DFT results

- hexagonal ThCl$_2$ (thorium dichloride) (P6$_3$/mmc, no. 194): HSE06+D3 volume 26.4 Å³/atom
- orthorhombic BaAcSiO$_3$N (Pnma, no. 62): r²SCAN volume 15.5 Å³/atom
- tetragonal lanthanum oxide (La$_2$O) (P4/mmm, no. 123): r²SCAN volume 23.1 Å³/atom
- triclinic barium gallium zirconium oxide (BaGa$_2$ZrO$_6$) (P$\bar{1}$, no. 2): r²SCAN volume 14.8 Å³/atom
- AgMg6GaSe8 (Cm): HSE06 volume 26.2 Å³/atom
- arsenopyrite-type RuSbS: r²SCAN+rVV10 volume 18.3 Å³/atom
- orthorhombic copper tungsten oxide (Cu$_2$WO$_4$) (Cmc2$_1$, no. 36): r²SCAN volume 13.0 Å³/atom; vs experiment: Cu2WO4 (P1): volume 12.58 Å³/atom (diffraction)
- ScNbSi2 (P21/m): r²SCAN volume 16.3 Å³/atom
- K3Fe2Co10As36 (P-3): PBEsol volume 16.4 Å³/atom
- tetragonal CuAlCl$_4$ (copper(I) tetrachloroaluminate) (P$\bar{4}$2c, no. 112): HSE06 volume 26.7 Å³/atom; vs experiment: CuAlCl4 (Pna21): volume 25.06 Å³/atom (293 K, diffraction)
- La5RhTe4 (P4/nmm): PBEsol volume 31.5 Å³/atom
- cubic RbTi$_2$(PO$_4$)$_3$ (P2$_1$3, no. 198): r²SCAN volume 13.2 Å³/atom; vs experiment: RbTi2(PO4)3 (R-3c): volume 12.97 Å³/atom (295 K, diffraction)